crystal, space group, system, functional, remark, result, experiment
Ag4FeIr3(SO4)8, C2/m, -, r2SCAN meta-GGA, -, mean atomic volume 13 Å³ per atom, -
tetragonal AgCd₂BS₄, I4̄2m, -, r2SCAN meta-GGA, -, bulk modulus 73 GPa, -
triclinic Tl₂Ba₅Fe₅(SO₄)₁₂, P1̄, -, r²SCAN+U, -, ρ 4.20 g/cm3; energy relative to the most stable decomposition products 43 meV atom⁻¹, -
Zr33PdAu11C30, P-3, (0001) surface, "PET-MAD, on structures that it relaxed and DFT didn't", "on the PdAu3 side of (0001), O next to Pd, H to Au and Pd", "activation energy for dissociative chemisorption of H₂O(g) (ML potential energies and geometries) 1.42 eV; energy barrier for H₂O(ads) dissociation from a machine learning force field (MLFF), with structures optimised by the same model 1.72 eV; MLIP transition-state energy for H₂O dissociation on MLIP-relaxed structures 1.42 eV", -
hexagonal Y-Pd-Ga compound YPd₂Ga, P6₃/mmc, -, DFT (PBEsol), -, net magnetic moment μ 0.0 μB/atom, -
monoclinic Rb₃GdSc₂O₆ (rubidium gadolinium scandium oxide), C2/m, -, an estimate of Ce³⁺'s light (r²SCAN+U ΔSCF and a learned potential's force constants), -, estimated Stokes shift of the Ce³⁺ emission 0.32 eV; estimated FWHM of each of the two Ce³⁺ emission bands at 300 K 249 meV, -
tetragonal Hf-Ti-Pb compound HfTiPb₂, I4/mmm, -, r2SCAN meta-GGA, -, calculated bandgap 0.0 eV, -
Cr2Si9C9P4, P3m1, -, HSE06 hybrid DFT, -, calculated bandgap 1.1 eV, -
tetragonal ScHfSb (scandium hafnium antimonide), P4/nmm, -, r2SCAN meta-GGA, -, average vacancy-set energy 1.74 eV, -
Ag3TaS4, P-43m, -, r2SCAN meta-GGA, -, mean atomic volume 28 Å³ per atom, -
tetragonal Ba-Ir-Al compound BaIr₂Al₂, P4/nmm, (001) surface, r²SCAN+rVV10, -, electron work function 2.2 eV, -
monoclinic Cu₂Si₂O₅, P2/c, -, HSE06 hybrid DFT, -, calculated bandgap 4.0 eV, -
tetragonal Sr₂MnFe₃As₄ (strontium manganese iron arsenide), P4₂/mcm, (113) surface, r2SCAN meta-GGA, -, electron work function 3.7 eV, -
YCu3Al2, Cmmm, -, r2SCAN meta-GGA, -, average vacancy-set energy 1.65 eV, -
rhombohedral SrCaBiTaO₆, R3, -, r2SCAN meta-GGA, -, self-trapping energy of the electron polaron 1.10 eV; energy of the self-trapped electron level below the conduction band edge 2.68 eV, -
tetragonal KHg₂AlS₄ (potassium mercury aluminum sulfide), I4̄2m, -, r²SCAN+rVV10, -, mean atomic volume 24 Å³ per atom, -
trigonal TlIn₄Al₆IrO₁₈, P3̄1m, -, r²SCANh, -, formation enthalpy -2.4 eV atom⁻¹, -
orthorhombic La₂WO₆ (lanthanum tungsten oxide), Ccce, -, r2SCAN meta-GGA, -, net magnetic moment μ 0.0 μB/atom, -
cubic Nb-Ni-Al compound Nb₃Ni₆Al₂, Im3̄m, -, r2SCAN meta-GGA, -, net magnetic moment μ 0.0 μB/atom, -
BaHf(PO4)2, C2/m, -, r2SCAN meta-GGA, -, shear modulus 38 GPa; elastic modulus 95 GPa, -
orthorhombic LiFeO₂ (lithium iron(III) oxide), Pna2₁, -, r²SCAN+U, -, formation enthalpy -1.9 eV atom⁻¹, "LiFeO2 (cubic, Fm-3m): formation enthalpy -769 kJ/mol (298 K)"
hexagonal Na-Cd compound Na₂Cd, P6₃/mmc, (101̄3) surface, r²SCAN+rVV10, -, electron work function 2.6 eV, -
orthorhombic ReN₂H, Pmn2₁, -, HSE06 hybrid DFT, -, calculated bandgap 0.4 eV, -
cubic Li₃AcN₂ (lithium actinium nitride), Ia3̄, -, HSE06 hybrid DFT, -, calculated bandgap 1.9 eV, -